[vdW-DF-C09] tetragonal Al4CuIr3 (I4/mmm), I4/mmm atomic arrangement with 50% mixed pairs (remark: doubtful: it includes the strain energy of another functional's geometry): energy relative to the P4/mmm order = -2.031 meV/atom
[r2SCAN] tetragonal CdGaLiSe4Zn (I-4): volume = 24 Å³ per atom
[PBEsol] rhombohedral Co7FeSnTa3 (R3m), at a pressure of 12 GPa: volume = 12 Å³ per atom
[LDA] tetragonal Al2CoCuRh2Ti2 (P-4m2): density of states within about 0.2 eV of the Fermi level = 0.741 states/eV per atom, spin polarisation near the Fermi level = 9.97 %, shear modulus (Hill average) = 62.35 GPa, Young's modulus (Hill average) = 169.7 GPa, elastic constant C11 = 320.1 GPa, elastic constant C12 = 107.0 GPa
[r2SCAN] Sn2Ge5Se3Te4 (Cm), +3% biaxial strain in the (100) plane, other dimensions held: calculated smallest direct gap = 0.298 eV
[vdW-DF2] trigonal IrOSr6 (P-31m), +0.8% strain applied along the [0001] axis: density of states within about 0.2 eV of the Fermi level = 0.603 states/eV per atom, energy relative to the unstrained cell = 0.497 meV/atom, uniaxial stress, positive in tension = 0.444 GPa
[mBEEF] monoclinic Ge2MoSi4Ta2 (C2), at a pressure of 3 GPa: density of states within about 0.2 eV of the Fermi level = 0.307 states/eV per atom
[r2SCAN] tetragonal GeIr4Sc2Sn (P4/nmm) (remark: doubtful): density of states within about 0.4 eV of the Fermi level = 0.174 states/eV per atom
[PBEsol+DMFT] orthorhombic IrRu5 (Cmmm): largest lasting moment of a d shell in the paramagnet = 0.131 μB, largest instantaneous moment of a d shell = 1.586 μB, mass enhancement of the quasiparticles = 1.185
[MACE-MPA-0 (machine-learned potential)] monoclinic AuPd3Sc4 (Pm): formation energy = -0.8 eV per atom
[rev-vdW-DF2] trigonal AsGa3N5Sb3 (P3m1), (0001) biaxial strain, ε = +1%: calculated band gap = 0.0 eV
[r2SCAN+D3(BJ)] monoclinic C7H3F2N (P21/m), at a pressure of 2 GPa: volume = 10 Å³ per atom [observed: C7H3F2N (P21/m) at ambient pressure: volume 11.80 Å³/atom (172 K, diffraction)]
[PBEsol] Hg2CuTi-type CoGeMn2, +1.2% strain applied along the [110] axis (remark: doubtful): density of states within about 0.2 eV of the Fermi level = 0.826 states/eV per atom, mean Fermi velocity = 1.239 10⁵ m/s, spin polarisation near the Fermi level = 97.11 %, largest spin moment on one atom = 2.646 μB, energy relative to the unstrained cell = 1.185 meV/atom, uniaxial stress, positive in tension = 2.946 GPa
[PET-OMat-S (machine-learned potential)] cubic AlCuFeTi (F-43m): bulk modulus = 132 GPa
[PET-OMAD-S (machine-learned potential)] orthorhombic BaCuGa2 (Cmcm) (remark: without LO-TO splitting): highest zone-center phonon frequency = 195 cm⁻¹
[r2SCAN] monoclinic BaPb4Sr (P2/m): formation energy = -0.6 eV per atom
[r2SCAN+D4] triclinic C4H8N2O2Se (P-1): volume = 10 Å³ per atom
[PBEsol+D3(BJ)-ATM] CaOF (C2/m), +2.4% biaxial strain in the (001) plane: energy relative to the unstrained cell = 6.375 meV/atom, mean in-plane stress, positive in tension = 3.272 GPa
[LAK] cubic Co2MgSi (Fm-3m): density of states within about 0.2 eV of the Fermi level = 0.407 states/eV per atom, mean Fermi velocity = 2.528 10⁵ m/s
[PET-OMAD-S (machine-learned potential)] orthorhombic GaO4V (Pnc2): bulk modulus = 185 GPa
[r2SCAN] PdTaF6 (Fm-3m), at 4 GPa: lattice constant a = 8.352 Å, density = 4.576 g/cm³, mean distance to the nearest neighbour = 1.945 Å, shortest distance from F to its first shell of neighbours = 1.897 Å, longest distance from F to its first shell of neighbours = 1.897 Å, change in volume = -7.815 %
[optB88-vdW] rhombohedral In3La4 (R-3): density of states within about 0.4 eV of the Fermi level = 1.173 states/eV per atom
[r2SCAN] tetragonal AgGaS2: lattice constant a = 5.749 Å, density = 4.670 g/cm³, mean distance to the nearest neighbour = 2.353 Å, longest distance from S to its first shell of neighbours = 2.552 Å [observed: a = 5.742, c = 10.26 Å (single crystal), density 4.702 g/cm³ (298 K)]
[MACE-MPA-0 (machine-learned potential)] monoclinic C6CsCu3K2 (C2/m) (remark: without LO-TO splitting): highest zone-center phonon frequency = 1896 cm⁻¹
[PBEsol] TiPdAu (I4mm): volume = 16 Å³ per atom
[PBEsol] tetragonal Ga2Te5 (I4/m), +2% strain applied along the [100] axis (remark: doubtful): hole mass (harmonic mean over directions) = 0.401 m_e
[r2SCAN] orthorhombic C4Ge2Hf3Pb3 (Pmm2) (remark: doubtful: it includes the strain energy of another functional's geometry): formation energy = 0.6 eV per atom
[DSH] trigonal O6Sn2Ti (P-31m): calculated smallest direct gap = 5.118 eV
[PBEsol] trigonal MgPbS2 (P3m1), at a pressure of 2 GPa: mean electron effective mass = 0.47 electron masses
[TASK] tetragonal Fe2MnSi (P4/mmm), ferromagnetic alignment: calculated band gap = 0.0 eV
[PBEsol] In3GaNAs3 (R3m): volume = 24 Å³ per atom
[WC] hexagonal Ga2La (P6/mmm): calculated band gap = 0.0 eV [observed: band gap 0 eV (a metal, no gap)]